Simulation summary

When InGa3AlPAs4 in Cm is calculated with r2SCAN, the theoretical density is 4.860 g/cm^3, the mean NN distance is 2.441 angstrom, the cell parameter a is 21.00 angstrom, the lattice parameter b is 4.034 angstrom, the c-axis lattice parameter is 5.710 angstrom and the β (conventional cell) is 105.7 °.

We ran PET-MAD-S 1.6 (machine-learned potential) on indium gallium arsenide (InGa2As3) in P3m1 and found that its volume per atom is 25 A^3/atom.

When the (100) facet of Ga2BAsSb2 in Imm2 (5.9 Å film) is calculated with PBEsol, the vacuum work function is 4.7 eV.

When L12 AlFe3 is calculated with PBEsol, the cell parameter a is 3.599 angstrom.

We ran vdW-DF-cx on a neutral Se-on-Mo antisite in WMoSe4 in P-6m2 (24-atom cell) (remark: doubtful: the moment doesn't fit the electron count, so bands are partly filled on this k-mesh) and found that its calculated widest gap in the density of states around E_F is 0.320 eV and its calculated energy of the lowest unoccupied state relative to the highest occupied state is 0.000 eV. In experiments on Mo0.5W0.5Se2 (monolayer, P63/mmc), the optical gap is 1.65 eV (monolayer, 12 K, photoluminescence).

When B2NAs in C2/m is calculated with PBEsol, the volume per atom is 11 A^3/atom.

When Heusler LiPd2Ge is calculated with r2SCAN+D3(BJ), the density of electronic states g(E) within roughly 0.4 eV on either side of the Fermi level is 0.408 states/eV per atom.

When the (010) facet of yttrium scandium nitride (YSc5N6) in Cmmm (13.6 Å film) is calculated with r2SCAN, the calculated band gap is 0.4 eV.

When zinc-blende BP in F-43m is calculated with PET-OMat-S (machine-learned potential), the enthalpy of formation is -0.4 eV atom⁻¹. Measurements on it find a formation enthalpy of -29 kcal/mol (cubic, 295 K, from violet phosphorus).

We ran LDA on the (11-20) surface of B2NP in R3m (5.8 Å film) and found that its IP is 5.5 eV.

We ran PBE on a (110)-oriented film of Fe-Pt compound FePt (about 8 Å thick) and found that its vacuum work function is 4.9 eV.

When an isolated sheet of InSb3Te6 in Cm (2 layers) is calculated with PBE+D3(BJ), the cleaving energy is 0.5 J m⁻².

When a neutral Te vacancy in WSTe in P-6m2 (24-atom cell, from the pure elements) is calculated with LDA (remark: doubtful: it includes the strain energy of another functional's geometry), the ΔE_f is 2.0 eV.

When the (001) surface of HfTiO4 in P21 (15.1 Å film) is calculated with MS2, the IP is 4.5 eV.

When the (11-20) surface of CoAg in P-6m2 (7.9 Å film) is calculated with optB88-vdW, the magnetic moment is 0.8 μB/atom.

When the (11-20) facet of PtCoO2 delafossite (8.4 Å film) is calculated with r2SCAN, the magnetic moment is 0.1 μB/atom.

When the (11-20) surface of hcp Ag in P63/mmc (5.9 Å film) is calculated with WC (remark: doubtful), the density of electronic states g(E) within roughly 0.2 eV on either side of the Fermi level is 0.440 states/eV per atom.

We ran PBEsol on the (110) facet of cesium sodium iron fluoride (Cs2NaFeF6) in Fm-3m (12.3 Å film) and found that its mean NN distance is 2.191 angstrom, its film thickness t from the outermost nuclear positions is 11.75 angstrom and its minimum nearest-neighbour distance is 1.885 angstrom.

When the (110) facet of zirconium titanium silicide (ZrTiSi4) in F222 (4.3 Å film) is calculated with WC, the vacuum work function is 3.4 eV.

We ran PBEsol on Hf3Ge2SiN8 in C2/m and found that its CBM effective mass is 0.48 m0.

When tantalum niobium carbide (TaNbC2) in P3 is calculated with r2SCAN, the density of electronic states g(E) within roughly 0.4 eV on either side of the Fermi level is 0.470 states/eV per atom.

When the (010) facet of Tl2BiSbSe4 in C2/m (4.2 Å film) is calculated with LDA, the EA is 3.6 eV.

We ran PBE+D3(BJ) on Bi4SSeTe4 in C2/m and found that its cell parameter a is 19.90 angstrom, its lattice parameter b is 4.272 angstrom, its c-axis lattice parameter is 7.398 angstrom, its theoretical density is 7.758 g/cm^3, its mean NN distance is 3.031 angstrom and its β (conventional cell) is 97.13 °.

When the (010) facet of Zr3CN2 in Immm (9.2 Å film) is calculated with LDA, the density of electronic states g(E) within roughly 0.2 eV on either side of the Fermi level is 0.237 states/eV per atom.